DFT results

FePtInO$_5$ (P1)
functional: r2SCAN+U
density: 8.25 g/cm³
energy above competing phases: 83 meV/atom

Ag$_3$ScZrTe$_5$ (R3m)
functional: r2SCAN+rVV10
volume: 26.7 Å³/atom

LiBeGe$_{14}$Bi (F$\bar{4}$3m)
functional: a learned potential, on a structure that the potential relaxed and DFT didn't
volume by a learned potential, on a structure that it relaxed and DFT didn't: 21.86 Å³ per atom
formation energy by a learned potential, on a structure that it relaxed and DFT didn't: 0.040 eV per atom
energy above rivals by a learned potential, on a structure that it relaxed and DFT didn't: 91 meV per atom

ZrIr2Pt (P4/mmm), (221) surface
functional: DFT-r2SCAN
surface energy: 2.72 J/m2

Ru$_6$Si (R$\bar{3}$m)
functional: DFT-r2SCAN
volume: 13.3 Å³/atom

AlPO$_4$ (aluminum orthophosphate) (Pna2$_1$)
functional: DFT-HSE06
calculated band gap: 7.53 eV
measured: AlPO4 (phase not stated): optical gap = 8.1 eV

NaAgFe2S4 (P21)
functional: DFT-HSE06
calculated band gap: 2.17 eV

ZnAl$_2$SiN$_4$ (Cmc2$_1$)
functional: DFT-r2SCAN
energy of formation: -1.30 eV/atom

ZnBe3Mo4N8 (Cm)
functional: DFT-PBEsol
bulk modulus: 283 GPa

Ag2HfSiO5 (Pna21)
functional: r2SCAN+rVV10
volume: 13.1 Å³/atom

Cr$_6$Ga$_2$GeCN$_2$ (Cmcm)
functional: DFT-r2SCAN
bulk modulus: 148 GPa

Mg$_3$ZnO$_4$ (Cm)
functional: DFT-HSE06
calculated least direct gap: 4.32 eV

Ca$_2$SiO$_4$ (calcium orthosilicate) (Pc)
functional: DFT-r2SCAN
energy of formation: -3.03 eV/atom
measured: Ca2SiO4 (β, P21/c): formation enthalpy = -551.5 kcal/mol (298 K)

rhombohedral tetraaluminium tricarbide
functional: DFT-r2SCAN
energy of formation: -0.22 eV/atom
measured: formation enthalpy = -207 kJ/mol, or -0.307 eV per atom (at 298 K, by solution calorimetry)

V$_2$RuAg (I$\bar{4}$m2)
functional: DFT-r2SCAN
energy of formation: 0.25 eV/atom

Ta$_{11}$Au$_2$C$_9$ (R3m)
functional: DFT-r2SCAN
shear modulus: 146.1 GPa
Young's modulus: 373 GPa